Computed values

Compound & Space group & Case & Functional & Remark & Formation energy [eV/atom] & measured \\
\hline
CdHg$_{2}$MgSe$_{4}$ & Pmm2 & - & PW91 & doubtful: it includes the strain energy of another functional's geometry & -0.6 & - \\
B2 MnNi & Pm$\bar{3}$m & - & PBEsol & - & 0.0 & - \\
CdMg$_{3}$O$_{4}$ & Pm & - & LDA & doubtful: it includes the strain energy of another functional's geometry & -2.3 & - \\
S$_{2}$Te$_{2}$TiW & P3m1 & - & rVV10 & - & -0.6 & - \\
Re$_{2}$S$_{3}$Te & P3m1 & - & PBE & doubtful: it includes the strain energy of another functional's geometry & -0.1 & - \\
GaLuO$_{3}$ & Cm & - & MACE-MPA-0+D3(BJ) (machine-learned potential) & doubtful: the cells may differ in a second way, such as a distortion that only some of them made, so their differences needn't come from the stated change & -2.9 & - \\
HfSi2C3 & Cmc21 & - & PET-OMAD-S (machine-learned potential) & - & -0.2 & - \\
GeSi$_{3}$Sn$_{2}$ & Imm2 & - & r²SCAN & - & 0.1 & - \\
Cu2Ga2SSe3 & - & sheet & PET-OMAD-S (machine-learned potential) & - & -0.3 & - \\
IrPtW$_{6}$ & P4/mmm & - & PBEsol & - & 0.0 & - \\
AlLiO$_{2}$ & R3m & - & PBE & - & -2.6 & AlLiO2 (P41212): formation enthalpy -1188 kJ/mol (298.15 K, isoperibol solution calorimetry) \\
L12 GeNi$_{3}$ & - & - & LDA & - & -0.3 & formation enthalpy -117 kJ/mol \\
Al$_{3}$N$_{4}$Sc & P3m1 & - & PBE & - & -1.4 & - \\
Al$_{2}$Ga$_{3}$InP$_{6}$ & Cm & - & MACE-MPA-0 (machine-learned potential) & - & -0.4 & - \\
Al$_{2}$GaInS$_{6}$ & Cm & - & PBE & - & -0.8 & - \\
ClIO$_{8}$Pd & R3 & - & LDA & - & -0.1 & - \\